{"formula": "monoclinic Ti2GeO6", "sg": "#15", "case": "(110) face, 7.7 Å thick", "xc": "HSEsol", "calculated band gap [eV]": 5.27}
{"formula": "Ba2In3Bi2", "case": "(100) film, about 12 Å thick (on the ordered crystal's own axes)", "xc": "BEEF-vdW", "calculated band gap [eV]": 0.00}
{"formula": "Mg4Zr4Pd7Pt", "sg": "Cm", "xc": "SevenNet-l3i5 (machine-learned potential)", "volume per atom [Å³/atom]": 18.3}
{"formula": "pyrite-type SnO2", "sg": "#205", "case": "zinc on the tin site, site fraction 1/16", "xc": "r2SCAN", "substitution energy [eV]": 5.01}
{"formula": "rutile VO2", "sg": "#136", "case": "titanium on the vanadium site, site fraction 1/8", "xc": "LDA", "remark": "doubtful: it includes the strain energy of another functional's geometry", "substitution energy [eV]": -1.82}
{"formula": "tetragonal B3N2P", "sg": "#119", "case": "(100) face, 8.3 Å thick", "xc": "HISS", "calculated band gap [eV]": 1.53}
{"formula": "PbTi3O7", "sg": "P21/m", "case": "V substituting for Ti (site 3 of 3), 1 in 12", "xc": "r²SCAN+rVV10", "calculated largest gap near E_F [eV]": 1.302, "calculated ε(lowest unoccupied) − ε(highest occupied) [eV]": 1.302}
{"formula": "monoclinic Fe3Pd3PtNi2", "sg": "#8", "xc": "EAM (force field)", "K_0 [GPa]": 162}
{"formula": "orthorhombic La2SnO5", "sg": "#55", "case": "gallium on the tin site, site fraction 1/4", "xc": "r2SCAN", "unit cell dimension a [Å]": 6.585, "b lattice parameter [Å]": 9.622, "unit cell dimension c [Å]": 3.402, "average distance from the dopant site to its 6 nearest neighbors [Å]": 2.088, "change in cell volume per atom [%]": -1.124}
{"formula": "monoclinic Ti7Nb3", "sg": "#12", "case": "(010) face, 9.2 Å thick", "xc": "HSEsol", "calculated band gap [eV]": 0.00, "lab value": "bulk Ti7Nb3 (phase not stated): band gap 0 eV (a metal, no gap)"}
{"formula": "zircon-type ScVO4", "case": "iridium on the scandium site, site fraction 1/6", "xc": "RS-DDH", "calculated largest gap near E_F [eV]": 2.958, "calculated ε(lowest unoccupied) − ε(highest occupied) [eV]": 2.958, "lab value": "undoped ScVO4 (I41/amd): optical gap 3.49 eV (77 K, lowest band of the luminescence excitation spectrum)"}
{"formula": "orthorhombic CsNa2H3", "sg": "#71", "case": "lithium on the sodium site, site fraction 1/18", "xc": "r2SCAN", "substitution energy [eV]": -0.14}
{"formula": "Cu", "sg": "Fm-3m", "xc": "r2SCAN", "density of states within about 0.4 eV of the Fermi energy [states/eV per atom]": 0.286}
{"formula": "monoclinic ScCuSSe", "sg": "#12", "case": "(100) face, 6.2 Å thick", "xc": "vdW-DF3-opt1", "CBM depth below vacuum [eV]": 4.11}
{"formula": "orthorhombic Pb2CuO3", "sg": "#71", "xc": "r2SCAN", "volume per atom [Å³/atom]": 15.1}
{"formula": "Y4Cu4O4SeS3", "sg": "I4mm", "xc": "r2SCAN", "volume per atom [Å³/atom]": 15.5}
{"formula": "Mg3Y3Ir2Zn", "sg": "P31m", "case": "Zr substituting for Y, 1 in 9", "xc": "r²SCAN+rVV10", "density of states within about 0.4 eV of the Fermi energy [states/eV per atom]": 0.624}
{"formula": "tetragonal CaCu8As4", "sg": "#87", "case": "neutral arsenic-on-copper antisite defect (9-fold site), pure-element reservoirs, 26-atom supercell", "xc": "PBEsol", "remark": "doubtful: it relaxed to a cell whose proportions differ from the given one's by over 8%", "formation energy E_f [eV]": 1.17}
{"formula": "trigonal TlGeVCl6", "sg": "#149", "case": "neutral interstitial hydrogen atom, calculated in a cell of 27 atoms", "xc": "r²SCAN+rVV10", "M_tot per cell [μ_B]": 7, "maximum site-projected spin moment [μ_B]": 2.256}
{"formula": "Y3Cu2Au", "sg": "P4/mmm", "xc": "r2SCAN", "C44 [GPa]": 35.13}
{"formula": "TiZnGa", "case": "film with its surfaces parallel to the (11-20) planes, thickness of about 8 Å, with substitution of the outermost Ga by In", "xc": "HSE06", "workfunction [eV]": 4.55}
{"formula": "tetragonal Rb2AgCuBr4Cl2", "sg": "#139", "xc": "PBEsol", "calculated largest gap near E_F [eV]": 1.668, "calculated ε(lowest unoccupied) − ε(highest occupied) [eV]": 0.000}
{"formula": "monoclinic In2GaSe3", "sg": "#12", "case": "neutral gallium vacancy defect, calculated in a cell of 36 atoms", "xc": "HSE03", "calculated largest gap near E_F [eV]": 0.756, "calculated ε(lowest unoccupied) − ε(highest occupied) [eV]": 0.602, "M_tot per cell [μ_B]": 1, "maximum site-projected spin moment [μ_B]": 0.489}
{"formula": "tetragonal MnFeSi4", "sg": "#123", "case": "lead on the silicon site (next to 4 Mn and 1 Si), site fraction 1/36", "xc": "PBEsol", "remark": "doubtful", "M_tot per cell [μ_B]": 4.259}